With r2SCAN+rVV10, we obtain for zinc-blende SnGe a volumetric mass density of 5.59 g/cm³, a formation energy ΔE_cp relative to the most competing phases of 29 meV atom⁻¹, an E_coh of 3.73 eV atom⁻¹ and an electronic DOS g(E_F) of 0.00 per eV per atom.
With r2SCAN+U (on a learned potential's structures, which DFT didn't relax again where its forces were small, with any size correction from that potential's own relaxations), we obtain for La₄Cu₃WO₁₂ (space group P2₁/c) (ion: O, by: vacancy, directions: 3) (remark: here with no correction for the supercell's size) a migration barrier E_m for 3D O diffusion by the vacancy mechanism of 0.94 eV.
Calculations on Ca₅Bi₃ (space group P6₃/mcm) with r2SCAN+rVV10 yield a G-modulus of 27 GPa and an E of 64 GPa.
With HSEsol, we obtain for Zn₂₉PtTe₂₄S₆ (space group C2) a V/N of 26 Å3/atom.
Calculations on Hf₂ZrO (space group Cc) with r²SCAN yield a net spin moment of 0.0 μ_B/atom.
Calculations on TlCa₄Ti₂Ta₃O₁₆ (space group P2₁/c) with HSE yield a calculated direct gap E_g^dir of 3.73 eV.
With r²SCAN, we obtain for the (011̄2) surface of NaCaAlTeO₆ (space group R3) (remark: may be polar) an E_surf of 1.5 J/m2.
Calculations on Na4B2O5 (space group C2/c) with HSE yield a calculated direct gap E_g^dir of 5.07 eV, a volumetric mass density of 2.25 g/cm³ and a formation energy ΔE_cp relative to the most competing phases of 81 meV atom⁻¹.
Calculations on BeCd7SnSi7As12P4 (space group P1) with B3LYP yield an enthalpy of formation of -0.2 eV atom⁻¹.
Calculations on SbB₃Se₆ (space group P1̄) with HSE yield a calculated direct gap E_g^dir of 2.74 eV and a calculated electronic band gap E_g with SOC included of 2.59 eV.
With r2SCAN+rVV10, we obtain for the (112) surface of K2PbSnI2Cl4 (space group P21/c) an E_surf of 0.2 J/m2.
Calculations on Rh (space group Fm-3m) with r²SCAN yield a G-modulus of 162 GPa and an E of 409 GPa. In experiments on Rh (Fm-3m), the shear modulus is 150 GPa (fcc, 293 K) and the Young's modulus is 372 GPa (fcc).
Calculations on CmGa₁₅As₁₆ (space group I4̄3m) with r²SCAN yield a volumetric mass density of 5.50 g/cm³, a formation energy ΔE_cp relative to the most competing phases of 74 meV atom⁻¹ and an E_coh of 3.34 eV atom⁻¹.
With r²SCAN, we obtain for LaNi4Cd (space group F-43m) an enthalpy of formation of -0.2 eV atom⁻¹.
Calculations on LiIrAsP (space group P6₃mc) with r²SCAN yield a G-modulus of 59 GPa and an E of 153 GPa.
With r²SCAN, we obtain for CrFeCo₄Si₂ (space group P4/mmm) a net spin moment of 1.2 μ_B/atom. As measured, Co2Fe0.5Cr0.5Si (alloy, cubic L2_1 Heusler, Fm-3m) has a saturation moment per atom of 1.1 μB (5 K, vibrating sample magnetometry up to 50 kOe).